Computed values

formula, method, theoretical band gap [eV], experimental value
monoclinic Y2O3, r2SCANh, 5.5, "Y2O3 (bixbyite, Ia-3): band gap = 5.5 eV"